Calculated properties

compound; space group; functional; result; experimental value
BiRhO3; I4/m; r²SCAN; theoretical energy band gap 0.19 eV; BiRhO3 (Pnma): band gap 1.3 eV (powder, diffuse reflectance)
Cd₄S₂SeTe; I-42m; r2SCAN+rVV10; "shear modulus μ 15 GPa; modulus of elasticity in tension 40 GPa"; -
CaSO₃ (calcium sulfite); P6₃; r²SCAN; "shear modulus μ 32 GPa; modulus of elasticity in tension 82 GPa"; -
MoO₂ (molybdenum dioxide); Pbcn; HSE06; theoretical energy band gap 0.00 eV; -